Formula	Space group	System	Theory	Remark	Result	experimental value
Cs2TaClBr5	I4mm, #107	bismuth on the tantalum site (Bi_Ta), site fraction 1/4	HLE17	-	density of states within about 0.4 eV of the Fermi energy 0.664 states/eV per atom	-
NiCu2Al	R3m, #160	(11-20) surface plane, film thickness 6.5 Å	r²SCAN	-	work function Φ 4.45 eV	-
InAlBP3	Imm2, #44	(010) surface plane, film thickness 9.2 Å	HSEsol	-	valence band maximum below the vacuum level 5.06 eV	-
Ca4Ag2InGa	R-3m, #166	(11-20) surface plane, film thickness 7.8 Å	LDA	-	density of states within about 0.2 eV of the Fermi energy 0.777 states/eV per atom	-
MnFe2Ge	F-43m, #216	(110) surface plane, film thickness 7.9 Å	r²SCAN	doubtful	surface energy per unit area 1.55 J/m2	-
Mg2Pb3S3Se2	R-3m, #166	(11-20) surface plane, film thickness 6.0 Å	HSE06	-	nearest-neighbor distance averaged over all atoms 2.590 Å; separation of the film's two opposite outermost atomic planes 4.198 Å; smallest interatomic separation 2.388 Å	-
MoPt2Si3	Pmc21	Sn substituting for Si (next to 1 Mo, 5 Pt and 2 Si), 1 in 12	r²SCAN	-	a-axis lattice constant 3.512 Å; b lattice parameter 9.299 Å; cell parameter along the c axis 5.540 Å; average of the 8 shortest interatomic distances from the doping site 2.722 Å; ΔV_atom/V_atom 2.474 %	-
Y3Ru2Zn	P4/mmm, #123	(110) surface plane, film thickness 9.6 Å	GAM	doubtful: it includes the strain energy of another functional's geometry	surface energy per unit area 1.46 J/m2	-
CsTlCu2Cl4	I222, #23	(100) surface plane, film thickness 14.7 Å	r²SCAN	-	surface energy per unit area 0.14 J/m2	-
1T-CrTe2	-	2D slab, thickness of 2 layers	r²SCAN+rVV10	-	work function Φ 5.44 eV	-
YScAl4	F-43m, #216	zirconium on the scandium site (Zr_Sc), site fraction 1/8	PBEsol	-	density of states within about 0.4 eV of the Fermi energy 0.544 states/eV per atom	-
Mn3Fe	I4/mmm, #139	(100) surface plane, film thickness 7.0 Å	PBEsol	doubtful: the cells may differ in a second way, such as a distortion that only some of them made, so their differences needn't come from the stated change	work function Φ 4.09 eV	-
MnCo	Pmma, #51	(100) surface plane, film thickness 11.6 Å	LDA	-	work function Φ 5.58 eV	-
V5Mo3	P4/mmm, #123	-	r²SCAN+rVV10	-	volume per atom 13.9 Å³/atom	-
Y2Sb4O8BrCl	I4/mmm, #139	-	PBEsol	-	total (electronic + ionic) dielectric constant 36.2	-
güggenite (MgCu2O3)	-	-	BEEF-vdW	doubtful: it includes the strain energy of another functional's geometry	ΔH_f -1.28 eV per atom	-
BaRa2Al3Si3H3	R3, #146	-	HSE06	-	ΔH_f -0.44 eV per atom	-
Ba2Mg6In	C2/m, #12	(100) surface plane, film thickness 21.2 Å	PBEsol	-	work function Φ 2.72 eV	-
theta-TaN	P-6m2, #187	-	TM	-	volume per atom 10.8 Å³/atom	volume = 10.78 Å³/atom (diffraction)
MgZnBi	C2/m, #12	2D slab, layer count 1	vdW-DF3-opt2	-	density of states within about 0.2 eV of the Fermi energy 0.205 states/eV per atom	-
Ti2NbGe2	P4/mbm	(100) surface, 6.8 Å film	BEEF-vdW	-	surface energy per unit area 2.26 J/m2	-
Nb4V2C3	P31m	-	MACE-MPA-0 (machine-learned potential)	-	K_0 233 GPa	-
RbLiCrO4	P31c, #159	fluorine on the oxygen site (F_O) (5-fold site), 12.5% F doping	r²SCAN	-	a-axis lattice constant 5.416 Å; cell parameter along the c axis 9.123 Å; average distance from the impurity site to its closest neighbour 1.824 Å; ΔV_atom/V_atom 1.201 %	-
Fe3CoPt4Ni6	Pm	-	HSE06	doubtful: it includes the strain energy of another functional's geometry	formation energy referenced to the R-3m phases of Co2Pt2Ni3 and Fe2Pt2Ni3 -42.91 meV/atom	-
Ba2MgBi2	Cmc21, #36	(110) surface plane, film thickness 9.6 Å	r²SCAN+SOC	doubtful: it includes the strain energy of another functional's geometry	surface energy per unit area 0.65 J/m2	-
NbRhPtZn	I-4m2, #119	-	HSE06	-	density of states within about 0.4 eV of the Fermi energy 0.289 states/eV per atom	-
Ta12Cr	R-3m, #166	(10-11) surface plane, film thickness 9.2 Å	r²SCAN	-	work function Φ 4.11 eV	-
Hf2Ta4Si3Ge	Amm2, #38	-	PBEsol	-	longitudinal sound velocity v_l (polycrystalline) 5.347 km s⁻¹; transverse elastic wave velocity in the polycrystal 3.134 km s⁻¹; Debye temperature from elastic constants 408.7 K	-
Rb2NaRhBr6	P-3m1, #164	neutral interstitial fluorine (F_i), relative to the pure elements, supercell of 30 atoms	SCAN+rVV10	doubtful: it includes the strain energy of another functional's geometry	defect formation energy -0.98 eV	-
TiV2Si6	C222, #21	neutral vacant silicon site (Va_Si) (next to 5 Si, 1 Ti and 4 V), relative to the pure elements, supercell of 36 atoms	PET-MAD-S 1.6 (machine-learned potential)	-	defect formation energy 2.02 eV	-
CuIn2AsSe2	I-4m2	Br substituting for Se, 1 in 10	PBEsol	-	ΔE_sub 0.54 eV	-
CdGeN2	Pna21, #33	-	PBEsol	-	volume per atom 13.0 Å³/atom	-